Crystal & Space group & System & Method & Volume per atom [Å³/atom] & expt. \\
\hline
Al1 Ga4 In1 N6 & P3m1, #156 & -1% uniaxial deformation along [0001] & PET-MAD-S 1.6 (machine-learned potential) & 12 & - \\
Zr3SnO8 & I-42m & - & PET-MAD-S 1.6 (machine-learned potential) & 11 & - \\
ThGa2 & I41/amd & +1.6% biaxial strain in the (001) plane & MACE-MPA-0 (machine-learned potential) & 23 & unstrained ThGa2 (I41/amd): volume 21.95 Å³/atom (diffraction) \\
ZrNbMo2N4 & P2/m & - & r2SCAN & 11 & - \\